Simulation summary

crystal; space group; case; functional; result; lab value
cubic Cl8K6Mn; Fm-3m; -; r²SCAN; magnetic moment 0.33 μB/atom; -
indium antimonide (InSb); -; Ge on the Sb site, substitution level 1/16; LDA; computed occupied-unoccupied gap 0.000 eV; -
(010)-oriented orthorhombic InN5Sc2Y2 surface; Immm; 4.7 Å thick; PBEsol; "mean nearest-neighbour distance 2.204 Å; film thickness (nucleus to nucleus) 3.015 Å; shortest nearest-neighbor distance 2.077 Å"; -
(110)-oriented half-Heusler NiSiTi surface; -; 7.9 Å thick; PBE; ionisation energy 4.08 eV; -
monoclinic ordered In0.5Ga0.5Sb; Cm; -; PBEsol; formation energy from the elements 0.00 eV atom⁻¹; -
monoclinic K2NbO6Ta; C2; -; PBE0@PBE; "computed largest gap near E_F 4.370 eV; computed occupied-unoccupied gap 4.370 eV"; KTa0.5Nb0.5O3 (alloy): band gap = 3.6 eV
TiAl; P4/nmm; (100) surface, 9.8 Å film; r²SCAN; "mean nearest-neighbour distance 2.730 Å; film thickness (nucleus to nucleus) 8.403 Å; shortest nearest-neighbor distance 2.669 Å"; -
rhombohedral Al3As3GaSb; R3m; neutral Ga monovacancy, 32-atom simulation cell, with respect to the elemental phases; PET-MAD-S 1.6 (machine-learned potential); defect formation energy 3.35 eV; -
HfPtSi; Pnma; (001) surface, 18.7 Å film; optB86b-vdW; vacuum work function 4.37 eV; -
rhombohedral zinc silicon nitride (ZnSiN2); R3m; -; PBE0; "computed largest gap near E_F 2.714 eV; computed occupied-unoccupied gap 2.714 eV"; -
tetragonal AgAlCo; I4mm; -; r²SCAN; formation energy from the elements 0.02 eV atom⁻¹; -
scheelite-type lead molybdate; -; -; PBE; atomic volume 15.7 Å3/atom; volume = 14.90 Å³/atom (diffraction)
orthorhombic NbO10V3; Amm2; -; WC; formation energy from the elements -2.42 eV atom⁻¹; -
trigonal Mo2S8TaW; P3m1; neutral S monovacancy (site 2 of 8), supercell of 36 atoms; r2SCAN+D3(BJ); "mean outward relaxation of the nearest neighbours around the defect 0.174 Å; max. displacement of host atoms 0.362 Å"; -
HfTi2N3; P-3m1; neutral Ti-on-Hf antisite, 24-atom cell, from the pure elements; PET-OMAD-S (machine-learned potential); defect formation energy -0.07 eV; -
orthorhombic AgPb4; Ccce; -; PBEsol; electronic density of states near the Fermi level (within about 0.4 eV) 0.474 states/eV per atom; -
ZrSnS2Se2; Pm; -; PBE+D3(BJ); formation energy from the elements -0.91 eV atom⁻¹; -
PdNiTe4; C2/m; -; SevenNet-l3i5 (machine-learned potential); K_0 47 GPa; -
(0001)-oriented rhombohedral As2Mo2O surface; R-3m; 6.3 Å thick; r²SCAN; electronic density of states near the Fermi level (within about 0.2 eV) 0.962 states/eV per atom; -
hexagonal HfN6Zr5; P-6m2; B on the N site (site 3 of 3), 16.7% B doping; r²SCAN; "unit cell dimension a 3.214 Å; lattice parameter c 16.61 Å; mean dopant–neighbour distance over the 6 closest atoms 2.336 Å; volume change per atom 3.416 %"; -
monoclinic CGe7; Cm; Al on the Ge site (site 6 of 7), 3.57% Al doping; PBEsol; "unit cell dimension a 12.72 Å; length of lattice vector b 3.771 Å; lattice parameter c 6.720 Å; mean dopant–neighbour distance over the 4 closest atoms 2.490 Å; volume change per atom 0.035 %"; -
(100)-oriented rutile vanadium dioxide surface; -; 9.1 Å thick; PBEsol; magnetic moment 0.33 μB/atom; -
orthorhombic Ag3Cu3Sn2; Pmm2; Cd on the Ag site (site 1 of 2), doped with 16.7% cadmium, biaxially strained by -0.75% in the ordered crystal's own (100) plane; PBE; electronic density of states near the Fermi level (within about 0.4 eV) 0.241 states/eV per atom; -
monoclinic Ge2Si6VW3; C2/m; -; PBEsol; formation energy from the elements -0.36 eV atom⁻¹; -